DFT results

compound  symmetry  case  lab value  functional  remark  result
Ni₃Sn₂Sb₂ (001)  C2/m, #12  slab thickness = 5.2 Å  -  PBE  -  surface energy σ 0.4 J/m2
Al₃InAsSb₃ (112̄0)  R3m, #160  slab thickness = 4.3 Å  -  PBEsol+D3(BJ)  doubtful: it includes the strain energy of another functional's geometry  surface energy σ 0.9 J/m2
beta-AlGaO3  C2/m  Zn substituting for Al, 25% Zn  -  HSEsol  doubtful: the k-mesh, or the interpolation on it, may be too coarse  computed energy gap between occupied and unoccupied states 0.000 eV
In₂ScAlAs₄ (112̄0)  P3m1, #156  slab thickness = 6.3 Å  -  PBEsol  -  surface energy σ 0.6 J/m2
NiAg₃  -  thin (111)-oriented layer, thickness ~9 Å, Cd replacing the outermost Ag atoms  -  LDA  -  electron work function 4.5 eV
Sc2InN3  P-3m1  -  -  PBEsol  -  unit-cell edge length a 3.222 Å; c 7.779 Å; calculated density 5.860 g/cc; average nearest-neighbor distance ⟨dNN⟩ 2.250 Å; smallest interatomic separation 2.231 Å
W₂S₃Se  Pm, #6  2D sheet, 1-layer  -  vdW-DF-cx  doubtful  E_vac − E_VBM 6.0 eV
alpha-NaFeO2-type KBiS₂  -  -  volume 27.18 Å³/atom (293 K, diffraction)  MACE-MPA-0 (machine-learned potential)  -  mean atomic volume 28 Å³/atom
HfZr2CN2  Immm  neutral N vacancy, 30-atom cell, from the pure elements  -  PBE  -  E_f 3.2 eV
chalcopyrite AgAlTe₂ (110)  -  slab thickness = 6.6 Å  -  LDA  -  average nearest-neighbor distance ⟨dNN⟩ 2.593 Å; distance between the top and bottom atomic planes of the slab 5.212 Å; smallest interatomic separation 2.522 Å
PtIn2  Fm-3m  (111) surface, 11.2 Å film  -  PBEsol  -  electronic density of states near the Fermi level (within about 0.2 eV) 0.482 states/eV per atom
Al₂SbP  P4̄m2, #115  -  -  PBEsol  -  calculated density 3.503 g/cc; average nearest-neighbor distance ⟨dNN⟩ 2.472 Å; mean bond length at the Sb site for 4-fold coordination 2.612 Å; mean bond length at the P site for 4-fold coordination 2.425 Å
epsilon-FeSi (001)  P2₁3, #198  slab thickness = 4.4 Å  bulk FeSi (cubic B20, P213): band gap 0.07 eV (single crystal, infrared reflectivity)  LDA  doubtful  computed energy gap 0.0 eV
ScAlN₂  R3m, #160  neutral F in an interstitial position, 28-atom simulation cell  -  PBE  -  computed max. energy gap near EF 2.925 eV; computed energy gap between occupied and unoccupied states 0.000 eV
Zr₄PtPd₃Si₄  Pm, #6  substitutional Sc impurity at the Zr site (site 2 of 4), sublattice concentration 1/8  -  PBE  -  computed energy gap between occupied and unoccupied states 0.000 eV
GaAl2AsSb2  Imm2  (100) surface, 4.2 Å film  -  HSE03  -  CBM depth below vacuum 3.5 eV
Ge2SSe  -  neutral Ge vacancy (next to 2 S and 1 Se) in a sheet, 36-atom cell, from the pure elements  -  PBEsol  -  E_f 0.8 eV
LiPd₂Sb  Fm3̄m, #225  neutral vacancy on the Li sublattice, 32-atom supercell, elemental reference states  -  PBE  -  E_f 1.5 eV
MoNbS2Se2  P-6m2  neutral Mo vacancy, 24-atom cell, from the pure elements  -  vdW-DF-C09  doubtful: it includes the strain energy of another functional's geometry  E_f 6.6 eV
GeSiO4  P21/c  (001) surface, 9.4 Å film  -  HSEsol  -  E_vac − E_VBM 8.5 eV
CuPt-ordered Ga₂PAs  -  substitutional Si impurity at the Ga site (next to 1 As and 3 P), x_Si = 12.5%  undoped GaP0.5As0.5 (alloy, F-43m): band gap 2.05 eV  PBEsol  -  computed max. energy gap near EF 0.453 eV; computed energy gap between occupied and unoccupied states 0.000 eV
InGa₅N₆  P3m1, #156  neutral vacancy on the Ga sublattice (site 2 of 5), 36-atom supercell, elemental reference states  -  PET-OMat-S (machine-learned potential)  -  E_f 6.8 eV
SnGe₉  R3m, #160  neutral vacancy on the Ge sublattice (site 7 of 9), Sn-rich case, periodic cell with 30 atoms  -  PBE  doubtful: it includes the strain energy of another functional's geometry  E_f 1.8 eV
α-cristobalite SiO₂  -  neutral vacancy on the Si sublattice, Si-rich case, periodic cell with 24 atoms  -  MACE-MPA-0 (machine-learned potential)  -  E_f 16.0 eV